## TiO2 in Fd-3m
MACE-MPA-0 (machine-learned potential) results
volume: 24.9 Å³ per atom
measured: TiO2 (P42/mnm): volume = 10.38 Å³/atom (diffraction)

## C8H4As2 in P2_1/c, #14, P = 2 GPa
rVV10 results
volume: 12.7 Å³ per atom